Calculated properties

When Pt1 Ru3 (space group P6̄m2, No. 187) is calculated with LDA, the volume is 13.5 Å³ per atom.
As measured, Ca1 P2 Zn2 (P-3m1) has a = 4.038, c = 6.836 Å (diffraction). We ran GGA-PBEsol on Ca1 P2 Zn2 (space group P3̄m1, No. 164) and found that its crystal density is 4.171 g/cm³, its average nearest-neighbor distance is 2.506 angstrom, its lattice parameter a is 3.987 angstrom, its length of lattice vector c is 6.732 angstrom and its avg. NN distance at the P site (4 neighbors) is 2.432 angstrom.